Computed values

r2SCAN gives tetragonal USb2 (uranium diantimonide) in P4/nmm a volume of 27.5 Å³ per atom. As measured, it has a volume of 26.59 Å³/atom (diffraction).